First-principles data

compound, space group, system, functional, result, measured
PtNi₂Ru₅, "Pm, #6", at 6 GPa, PBE, density of states N(E) averaged over approximately E_F ± 0.2 eV 1.291 states/eV per atom, -
CoNiAl2, Pmn21, -, MACE-MPA-0 (machine-learned potential), E_f -0.47 eV atom⁻¹, -
ZrAl₂SrO₆, "R32, #155", at 12 GPa, HSE06, computed E_gap 5.14 eV, -
L12 Ag₃Au, -, -, PET-OMAD-S (machine-learned potential), bulk modulus B_0 123 GPa, -
Co₃Ca₃Sb₄, "I4̄2d, #122", -, PBE, net magnetic moment μ 0.05 μ_B/atom, -
GaS, -, "sheet, +3% uniaxial strain in its plane, at right angles to a shortest lattice vector", PBE+D4, electron affinity 3.97 eV, -
cubic AlLaO₃, -, +2.4% biaxial strain in the (111) plane, HSE06@PBE, computed E_gap 5.02 eV, unstrained AlLaO3 (perovskite): band gap 5.6 eV (d-state bandgap)
TiZrN₂O, "Cc, #9", -, PBE, volume 11.8 Å³/atom, -
CuAgRbBr₄, "P4₂/mmc, #131", -, RPBE, density of states N(E) averaged over approximately E_F ± 0.4 eV 0.307 states/eV per atom, -
beta-NaFeO2-type MgSiN₂, -, "+3% uniaxial strain along [100], other dimensions held", HSE06@PBE, computed smallest direct gap 5.643 eV, "MgSiN2 (Pna21): smallest direct gap 6.35 eV (film, optical transmittance)"
MnCoGa2, I4/mmm, -, PBEsol, computed E_gap 0.00 eV, -
CsBr, "Fm3̄m, #225", on the lattice of CsCl, r2SCAN, computed E_gap 5.24 eV, unstrained CsBr (Pm-3m): band gap 7.5 eV (mean value)